{"compound": "Y₃LaO₆", "space_group": "R3̄", "method": "SevenNet-0 (machine-learned potential)", "cell volume per atom [Å3/atom]": 16}
{"compound": "La₂RhSe", "space_group": "R3̄m", "method": "r²SCAN", "cell volume per atom [Å3/atom]": 28}
{"compound": "PbBiSbO₆", "space_group": "P312", "method": "MACE-MPA-0 (machine-learned potential)", "cell volume per atom [Å3/atom]": 16}
{"compound": "CsRbNa2Cd2O4", "space_group": "C2", "method": "AM05", "cell volume per atom [Å3/atom]": 19}
{"compound": "Li₃TaO₄ (trilithium tantalate)", "space_group": "Pmn2₁", "experiment": "Li3TaO4 (C2/c): volume 9.43 Å³/atom (293 K, diffraction)", "method": "SevenNet-l3i5 (machine-learned potential)", "cell volume per atom [Å3/atom]": 12}
{"compound": "ordered Sr₀.₅Ca₀.₅Al₂Po₄", "space_group": "P422", "method": "PET-MAD-S 1.6 (machine-learned potential)", "cell volume per atom [Å3/atom]": 35}
{"compound": "Ni2AgCuIn8", "space_group": "P422", "method": "r²SCAN+rVV10", "cell volume per atom [Å3/atom]": 19}
{"compound": "YZnSn₂", "space_group": "P4/nmm", "method": "PBEsol", "cell volume per atom [Å3/atom]": 22}